Q: What does PBEsol give for a (010) slab of AlGa2NAs2 (space group Cm) (7.5 Å slab)?
A: The theoretical smallest direct gap is 1.343 eV.

Task: estimate the HSE06+D3 result for a two-dimensional structure of Zr3Hf2S7Se3 (space group Cm) (1 monolayer).
Answer: theoretical smallest direct gap 1.633 eV

Q: What does N12-SX give for a sheet of CoTeBr (space group C2/m) (3 layers)?
A: The theoretical smallest direct gap is 1.842 eV.

Task: estimate the HISS result for a (110) slab of PdNaKSe2 (space group Cmc21) (7.1 Å slab).
Answer: theoretical smallest direct gap 1.433 eV

Task: estimate the HISS result for a (010) slab of CdPb5S6 (space group C2/m) (12.3 Å slab).
Answer: theoretical smallest direct gap 2.170 eV

Experimentally, SrCuSeF (P4/nmm) has a band gap of 2.8 eV (film, UV-vis-NIR optical transmission).
Task: estimate the HSE06 result for SrCuSeF (space group P4/nmm).
Answer: theoretical smallest direct gap 2.436 eV

Task: estimate the HSE06 result for a (010) slab of CdPbOCl2 (space group P21/c) (12.1 Å slab).
Answer: theoretical smallest direct gap 4.564 eV

Q: What does N12 give for a (11-20) slab of GaRbSbH (space group P3m1) (10.9 Å slab)?
A: The theoretical smallest direct gap is 1.729 eV.

Q: What does HSE06 give for Be2SrPAs (space group I4mm)?
A: The theoretical smallest direct gap is 1.428 eV and the hole mass (harmonic mean over directions) is 0.244 m_e.

Task: estimate the PBEsol result for a (100) slab of La4SSe5 (space group Immm) (4.3 Å slab).
Answer: theoretical smallest direct gap 2.410 eV

Task: estimate the r2SCAN result for a (11-20) slab of CaKSbI6 (space group P312) (7.8 Å slab).
Answer: theoretical smallest direct gap 2.544 eV

Task: estimate the HSE06 result for a (001) slab of BaSiSe3 (space group C2/m) (16.0 Å slab).
Answer: theoretical smallest direct gap 3.213 eV